Computed values

HSE06 gives CaCs2H2F2 in I4/mmm a computed minimum vertical band gap of 4.548 eV, a harmonic average of the effective mass of holes over crystal directions of 1.304 mₑ, a VRH shear modulus G of 13.73 GPa, a Young's modulus E in the Hill approximation of 34.32 GPa, a C11 of 60.20 GPa and a C12 of 15.90 GPa. M08-SO predicts that ordered Ga0.25Al0.75N in C2/m (ε_biax = -1.5% in the (001) plane) has a computed minimum vertical band gap of 8.647 eV. Experiment gives Ga0.25Al0.75N (alloy, wurtzite, P63mc) a band gap of 5.25 eV (film, 300 K, deep-UV photoluminescence).